{"formula": "Au", "experimental value": "volume = 16.96 Å³/atom (diffraction)", "xc": "PW91", "volume [Å³ per atom]": 18.2}
{"formula": "Ge2C3", "sg": "R3m, rhombohedral", "case": "fixed Si2C3 cell", "xc": "PBEsol", "density of states within about 0.2 eV of the Fermi level [states/eV per atom]": 0.167}
{"formula": "AuAg2In2", "sg": "Aea2, orthorhombic", "xc": "PET-OMAD-S (machine-learned potential)", "volume [Å³ per atom]": 20.6}
{"formula": "TiWS2Te2", "sg": "P3m1, trigonal", "xc": "r2SCAN+D3(BJ)", "volume [Å³ per atom]": 22.2}
{"formula": "ThAu", "sg": "Cmcm, orthorhombic", "case": "+0.5% (001) biaxial strain", "xc": "rVV10+SOC", "density of states within about 0.2 eV of the Fermi level [states/eV per atom]": 1.093, "mean Fermi velocity [10⁵ m/s]": 2.966}
{"formula": "Na4RuIrO6", "sg": "C2", "xc": "PBEsol", "shortest distance from Ir to its first shell of neighbours [Å]": 2.047, "longest distance from Ir to its first shell of neighbours [Å]": 2.056}
{"formula": "GaBNSb", "sg": "P3m1, trigonal", "xc": "rev-vdW-DF2", "remark": "doubtful", "mean Fermi velocity [10⁵ m/s]": 8.482}
{"formula": "Li2PtGa", "sg": "F-43m, cubic", "xc": "PBE", "elastic constant C44 [GPa]": 60.66, "Poisson's ratio (Hill average)": 0.326}
{"formula": "SnGe3S4", "sg": "C2/m, monoclinic", "xc": "PET-OMAD-S (machine-learned potential)", "lowest optical phonon at the zone centre (negative if imaginary) [cm⁻¹]": -70.16}
{"formula": "NbSnS3Se", "sg": "P3m1, trigonal", "xc": "PBE+D3(BJ)", "formation energy [eV per atom]": -0.73}
{"formula": "Cd5HgSe6", "sg": "Cm, monoclinic", "case": "uniaxially strained by -2.4% along [100]", "xc": "SevenNet-l3i5+D3(BJ) (machine-learned potential)", "energy relative to the unstrained cell [meV/atom]": 1.832, "uniaxial stress, positive in tension [GPa]": -0.828}
{"formula": "HfPtSe4", "sg": "C2/m", "case": "on the lattice of TiPtSe4", "xc": "PBE+D3(BJ)", "mean distance to the nearest neighbour [Å]": 2.560, "mean distance from the Hf site to its 6 nearest neighbours [Å]": 2.629}
{"formula": "Cs2PbSe3", "sg": "C2/m, monoclinic", "xc": "PBEsol", "lattice constant a [Å]": 14.92, "lattice constant b [Å]": 7.432, "lattice constant c [Å]": 10.63, "density [g/cm³]": 4.891, "mean distance to the nearest neighbour [Å]": 2.918, "β of the conventional cell [°]": 125.1}
{"formula": "La2BiInO6", "sg": "P-6m2", "xc": "PBE", "hole mass (harmonic mean over directions) [m_e]": 1.157}
{"formula": "CsSnClI2", "sg": "Pmmm, orthorhombic", "case": "uniaxially strained by -1% along [010]", "xc": "PBE", "electron effective mass [electron masses]": 0.80}
{"formula": "Fe3NiB2", "sg": "Fmm2, orthorhombic", "case": "strained +1.12% in shear between [001] and [100]", "xc": "AM05", "magnetic moment [μB per atom]": 0.99}
{"formula": "YH3O3", "sg": "P6_3, hexagonal", "xc": "B3LYP", "computed smallest direct gap [eV]": 6.302}
{"formula": "Ga3AlSb4", "sg": "Cm", "xc": "PBEsol", "shortest distance from Sb to its first shell of neighbours [Å]": 2.643, "longest distance from Sb to its first shell of neighbours [Å]": 2.669}
{"formula": "Ga3PAs2", "sg": "Cc, monoclinic", "case": "+2.25% (010) biaxial strain", "xc": "GFN1-xTB (tight binding)", "energy relative to the unstrained cell [meV/atom]": 8.614, "mean in-plane stress, positive in tension [GPa]": 2.578}
{"formula": "GeS", "case": "2D sheet", "xc": "PBEsol", "mean in-plane Young's modulus of the sheet [N/m]": 37.41}
{"formula": "CdZn2Te3", "sg": "P3m1, trigonal", "xc": "HSE06@PBE", "computed smallest direct gap [eV]": 1.836}
{"formula": "Cs3IBr2", "sg": "P-6m2", "xc": "PBE", "elastic constant C33 [GPa]": 19.99, "elastic constant C44 [GPa]": 5.08, "Poisson's ratio (Hill average)": 0.305, "longitudinal speed of sound in a polycrystal [km/s]": 2.049, "transverse speed of sound in a polycrystal [km/s]": 1.084, "elastic Debye temperature [K]": 95.70}
{"formula": "HfMoSi2C4", "sg": "P3m1, trigonal", "case": "-1% (0001) biaxial strain", "xc": "PBE", "volume [Å³ per atom]": 12.3}
{"formula": "SiGe", "sg": "P3m1, trigonal", "case": "at 2 GPa", "xc": "HSE06", "computed smallest direct gap [eV]": 1.201}